Calculated properties

Task: estimate the PBEsol result for LiRhSe2 (space group R-3m).
Answer: heat of formation -0.69 eV atom⁻¹

Experiment gives BeO (P42/mnm) a volume of 6.97 Å³/atom (diffraction).
Task: estimate the r2SCAN+rVV10 result for beta-BeO.
Answer: V/N 7.1 A^3/atom

Task: estimate the MACE-MPA-0 (machine-learned potential) result for the potassium niobium bismuth oxide K₃Nb₂BiO₉ (space group P3̄m1, #164).
Answer: V/N 14.1 A^3/atom

Task: estimate the PBEsol result for intermetallic Ti₂CuSn (space group P4/mmm, #123).
Answer: minimum optical phonon frequency ω_min at the Γ point (imaginary modes negative) 132.2 cm-1, ρab (phonon-limited, 300 K) 18.71 μΩ·cm, ρc (phonon-limited, 300 K) 45.64 μΩ·cm, electron-phonon coupling constant λ 0.397 and electronic mean free path ℓ at room temperature 4.235 nm

Q: What does PBEsol give for ordered Mg₀.₇₅Zn₀.₂₅O (space group C2/m, #12) (-0.75% biaxial strain in the (100) plane)?
A: The minimum optical phonon frequency ω_min at the Γ point (imaginary modes negative) is 155.5 cm-1, the mean phonon thermal conductivity κph at a temperature of 300 K is 15.19 W/m·K and the lattice thermal conductivity (κxx + κyy + κzz)/3 at room temperature with one isotope per element is 15.83 W/m·K.

In the lab, LaNi3Cu2 (P6/mmm) shows a formation enthalpy of -128.3 kJ/mol (298 K).
Q: What does r2SCAN+rVV10 give for intermetallic LaNi₃Cu₂ (space group P6/mmm, #191)?
A: The heat of formation is -0.21 eV atom⁻¹.

Q: What does PBEsol+D3(BJ) give for ZnCdSn3O8 (space group Cm) (+1% uniaxial strain along [010])?
A: The E_strained − E_unstrained is 0.903 meV per atom and the σ_uniaxial (tensile > 0) is 2.216 GPa.

Q: What does PBEsol give for the lithium barium strontium phosphide Li₄Ba₃SrP₄ (space group C2/m, #12) (remark: doubtful: differences from other cells or methods may come from unequal k-meshes, smearings or other settings)?
A: The orientation-averaged linear thermal expansion coefficient αL(300 K) is 13.85 ×10⁻⁶ K⁻¹ and the mean Gruneisen parameter ⟨γ⟩ (300 K) is 1.151.

Task: estimate the r2SCAN result for Mg₂Hg₂Se₃Te (space group P3m1, #156) (+1% biaxial strain in the (0001) plane).
Answer: lattice parameter along the a axis 4.427 Å, length of lattice vector c 14.12 Å, crystal density 5.641 g/cm^3, mean NN distance 2.642 Å, minimum first-shell coordination distance d_min of Se 2.573 Å and distance from selenium to the furthest atom in its first coordination sphere 2.699 Å

Q: What does LDA give for the manganese cobalt silicide Mn₃Co₄Si (space group I4/mmm, #139)?
A: The density of states within about 0.2 eV of the Fermi energy is 0.624 states/eV per atom, the electron spin polarization in an energy window around EF is 89.83 % and the max. atomic spin moment ms is 2.699 Bohr magnetons.

Q: What does HSE06 give for the barium strontium tin oxide BaSrSnO₄ (space group Cmcm, #63) (remark: without LO-TO splitting)?
A: The ω_max(Γ) is 763 cm-1.

Q: What does r2SCAN+rVV10+SOC give for the scandium gallium bismuth sulfide ScGaBi₂S₆ (space group Pm, #6)?
A: The mh* (harmonic average over directions) is 0.602 m_0 and the enthalpy of mixing ΔH_mix from the P21/m end members ScBiS₃ and GaBiS₃ is 24.63 meV per atom.

Q: What does r2SCAN give for intermetallic Zn₃Al (space group P6₃/mmc, #194)?
A: The heat of formation is 0.07 eV atom⁻¹.

Q: What does r2SCAN-L give for Mg2Pd3Ga (space group P-3m1)?
A: The V/N is 15.4 A^3/atom.

Q: What does r2SCAN give for the zinc cadmium oxide ZnCd₅O₆ (space group R32, #155)?
A: The crystal density is 6.824 g/cm^3, the mean NN distance is 2.135 Å, the lattice parameter along the a axis is 6.558 Å, the length of lattice vector c is 14.18 Å, the average distance d_avg from Cd to the 5 nearest atoms is 2.279 Å and the average distance d_avg from Zn to the 5 nearest atoms is 2.162 Å.

Task: estimate the PBEsol result for intermetallic Mn₂CoIn (space group P4mm, #99) (remark: doubtful).
Answer: C12 88.59 GPa, C13 120.8 GPa, C33 186.8 GPa, C44 107.0 GPa, max. atomic spin moment ms 2.474 Bohr magnetons and Poisson's ratio (Voigt–Reuss–Hill average) 0.277